First-principles data

Cr₂MnSrS₆ (C2/m) by GGA-PBE → crystallographic density D_x 3.39 g/cm³, energy above the convex hull of competing phases -15 meV atom⁻¹, cohesion energy 4.20 eV atom⁻¹
Pt4Sb3TeCl (Pm) by r²SCAN → net magnetic moment μ 0.00 μB per atom
ZnBiO₂I (P4mm) by r2SCAN+rVV10 → cell volume per atom 20.3 Å^3/atom
NiBaSb₂ (Pmma) by HSE → computed electronic band gap 0.00 eV
MoAl₅N₄ (P3m1) by r²SCAN → net magnetic moment μ 0.00 μB per atom
VTaC (Pca2₁) by r²SCAN → crystallographic density D_x 10.95 g/cm³, energy above the convex hull of competing phases 71 meV atom⁻¹, cohesion energy 7.31 eV atom⁻¹, density of states at the Fermi energy 0.41 per eV per atom
NiFe₂P (I4̄) by GGA-PBE → enthalpy of formation -0.39 eV atom⁻¹
Sb₄SeS₅ (P1) by r2SCAN+rVV10 → enthalpy of formation -0.27 eV atom⁻¹
CrMn₂Rb₂S₄ (Ima2) by r²SCAN → net magnetic moment μ 0.00 μB per atom
VNiO₃ (P1̄) by r2SCAN+U → maximum local magnetic moment 1.65 Bohr magnetons, J_s 0.00 T, energy of the lowest non-ferromagnetic order relative to the ferromagnetic state -7 meV per magnetic atom
La3Ru2N6 (I4/mmm) by r²SCAN → cell volume per atom 13.9 Å^3/atom
Rh₃CaB₂ (P6/mmm) by r²SCAN → cell volume per atom 13.0 Å^3/atom [experimental value: volume = 12.98 Å³/atom (diffraction)]
titanium dioxide-II (Pbcn) by HSE → computed electronic band gap 4.24 eV [experimental value: TiO2 (Pbcn): band gap = 3.18 eV (powder, nanostructure, valence-loss EELS and UV-VIS diffuse reflectance)]
niobium diantimonide (NbSb₂) (C2/m) by r²SCAN → crystallographic density D_x 8.13 g/cm³, energy above the convex hull of competing phases -99 meV atom⁻¹, cohesion energy 4.16 eV atom⁻¹, density of states at the Fermi energy 0.12 per eV per atom [experimental value: density = 8.22 g/cm³ (monoclinic)]
YRbSe₂ (R3̄m) by HSEsol → net magnetic moment μ 0.00 μB per atom
antifluorite potassium sulphide by PBEsol's bands and phonons, by Fröhlich's formula → Fröhlich coupling constant α of the more strongly coupled carrier 9.0